[GGA-PBE] hexagonal MnPd (space group P6₃/mmc, hexagonal) (remark: not the ground state): volume = 15 Å³/atom [experiment: MnPd (P4/mmm): volume 14.84 Å³/atom (diffraction)]
[GGA-PBEsol] hcp vanadium (space group P6₃/mmc, hexagonal): volume = 13 Å³/atom [experiment: V (Im-3m): volume 13.83 Å³/atom (298 K, diffraction)]
[DFT-LDA] trigonal MgZnO₂ (space group P3m1, trigonal), +2% (0001) biaxial strain: volume = 12 Å³/atom
[GGA-PBEsol] tetragonal ZrZn₂Al (space group P4/mmm, tetragonal): volume = 16 Å³/atom
[GGA-PBE] rhombohedral Li₂ZrTeO₆ (space group R3, rhombohedral), +1.6% (0001) biaxial strain: volume = 11 Å³/atom [experiment: unstrained Li2ZrTeO6 (R3): volume 10.69 Å³/atom (diffraction)]
[CHGNet 0.3.0 (machine-learned potential)] orthorhombic Ag₅CuGaSn (space group Pmm2, orthorhombic), +0.75% axial strain in the [100] direction: volume = 18 Å³/atom
[GGA-PBE] rhombohedral HgZnSn₂O₆ (space group R3, rhombohedral), -1.2% (0001) biaxial strain: volume = 13 Å³/atom
[GGA-PBEsol] RuAl2 (space group I4/mmm), at 10 GPa: volume = 13 Å³/atom